Computed values

Compound; Space group; Case; Functional; Result; measured
W2BeB; Amm2; -; r2SCAN meta-GGA; total magnetic moment per atom 0.00 μB per atom; -
ThCu2As2; Pnma; -; r2SCAN meta-GGA; "ρ_calc 9.00 g cm⁻³; decomposition energy (negative if stable) -11 meV atom⁻¹; cohesive energy 4.66 eV per atom; density of states at the Fermi level 0.08 per eV per atom"; -
scheelite strontium tungsten oxide; -; -; r2SCANh; "calculated E_g (direct) 5.90 eV; ρ_calc 6.36 g cm⁻³; decomposition energy (negative if stable) -123 meV atom⁻¹"; density = 6.354 g/cm³ (scheelite)
BiSbTe; Pnma; -; r2SCAN meta-GGA; "e-ph coupling parameter for 0.05 excess electrons per atom using the r²SCAN functional 0.462; r2SCAN logarithmically averaged phonon energy ħω_log with 0.05 added electrons per atom 6.4 meV; T_c (anisotropic, r2SCAN, 0.05 e⁻/atom doping) 0.7 K; superconducting critical temperature T_c with 0.05 added electrons per atom in r2SCAN 0.6 K"; -
dibarium silicate (Ba2SiO4); I4/mmm; -; r2SCAN0, of the electrons alone, at long wavelengths; "optical anisotropy Δn 0.047; refractive index n 1.902"; Ba2SiO4 (Pnma): refractive index = 1.83 (at 589 nm, greatest principal value, immersion)
cesium sodium indium chloride (Cs2NaInCl6); Fm-3m; -; r2SCAN meta-GGA; high-frequency dielectric constant ε_∞ (r2SCAN) 2.76; -
ilmenite-type lithium metaarsenate; -; -; MPB, on r2SCAN with the gap of HSE06; shortest wavelength with anomalous dispersion in a waveguide 532 nm; -
aluminium monotelluride (AlTe); P6_3/mmc; -; r2SCAN+rVV10; atomic volume 31.3 Å³ per atom; -
Na2PdS2; Cmc2_1; -; Boltzmann equation in r2SCAN+rVV10; "fractional contribution of intermode tunnelling to κ_ph at T = 300 K from the phonon Boltzmann equation in r2SCAN 6.00 %; ratio of largest to smallest principal lattice thermal conductivity at 300 K from the phonon Boltzmann equation at the r²SCAN level 4.86; lowest directional κ_L at 300 K (r2SCAN, phonon BTE) 1.24 W/(m·K); mean ratio of phonon line width to phonon frequency at 300 K (DFT-BTE, r2SCAN) 3.00 %; r²SCAN+rVV10 κ_l,avg at T = 300 K 2.87 W/(m·K)"; -
YSc2Rh; Pnma; -; GGA-PBEsol; "ρ_calc 5.23 g cm⁻³; decomposition energy (negative if stable) 17 meV atom⁻¹; density of states at the Fermi level 1.29 per eV per atom"; -
Ba6YMn(BO3)6; P-1; -; r2SCAN+U; "MFP above which phonons contribute half of κ_L at 300 K from the Boltzmann transport equation with r²SCAN+U 40.6 nm; four-phonon contribution to the total scattering rate of heat-carrying phonons at 300 K (BTE, r2SCAN+U) 5.5 %"; -
ikunolite (Bi4S3); -; -; HSE06 with spin-orbit coupling; "HSE06 band gap including spin–orbit coupling 0.00 eV; topological bandgap E_g,topo (HSE06) 0.00 eV"; -
DyPdZn; P-62m; -; r2SCAN meta-GGA; room-temperature resistivity 53.8 μΩ·cm; -
Rb6Si10O23; Amm2; (011) surface; r2SCAN meta-GGA; specific surface energy 1.10 J m-2; -
SnWO4; Pnna; -; r2SCAN's bands fitted to HSE06's (with spin-orbit coupling); E_CBM − E_VBM of the bands used (HSE06+SOC) 2.31 eV; -
K6PbSe4 (11-20) surface; P6_3mc; -; r2SCAN meta-GGA; specific surface energy 0.25 J m-2; -
V5B6; Cmmm; -; phonons alone in r2SCAN, at 300 K; "r2SCAN electron mean free path at 300 K, including any spin-orbit correction 10.2 nm; intrinsic (phonon-limited) resistivity ρ at 300 K 12.57 μΩ·cm"; -
Mn3GaC; Pm-3m; -; r2SCAN meta-GGA; B_0 115 GPa; -
Ba2ZnSb2; Ibam; -; AMSET without the carriers' screening of phonons (r2SCAN's bands fitted to HSE06's, with spin-orbit coupling); "POP share of the total hole scattering rate at 600 K (pure crystal) 98 %; ratio of the maximum p-type power factor along the best axis to the worst-axis power factor at the same carrier concentration (AMSET, 600 K) 9.5; peak thermoelectric power factor (PF) for holes along the most favorable axis calculated with AMSET at 600 K 18.5 μW/(cm K²); σ (p = 10¹⁹ cm⁻³, 600 K, AMSET) 31 S/cm; μ_h (p = 10¹⁹ cm⁻³, 600 K, AMSET) 19 cm²/Vs"; -
ZnAlSbTe; Pmn2_1; temperature: 300; Boltzmann equation in r2SCAN+rVV10; "isotropic average of the lattice thermal conductivity tensor at 300 K (Boltzmann transport, r2SCAN meta-GGA) 15.05 W/(m·K); lowest directional κ_L at 300 K (r2SCAN, phonon BTE) 14.73 W/(m·K); ratio of largest to smallest principal lattice thermal conductivity at 300 K from the phonon Boltzmann equation at the r²SCAN level 1.06; mean ratio of phonon line width to phonon frequency at 300 K (DFT-BTE, r2SCAN) 0.70 %; fractional contribution of intermode tunnelling to κ_ph at T = 300 K from the phonon Boltzmann equation in r2SCAN 0.29 %"; -
SrLa3Te4; Cmmm; -; GGA-PBEsol; "ρ_calc 6.35 g cm⁻³; decomposition energy (negative if stable) 24 meV atom⁻¹; density of states at the Fermi level 0.57 per eV per atom"; -
TbFe6Ge6; Cmcm; -; r2SCAN meta-GGA; B_0 129 GPa; -
BaCuSn2 (131) surface; Cmcm; -; r2SCAN+rVV10; specific surface energy 0.74 J m-2; -
Mg14AgIn; P3m1; -; r2SCAN, with independent particles; "imaginary part of the film's refractive index at 365 nm 3.29; real part of the film's complex refractive index at 365 nm 0.35"; -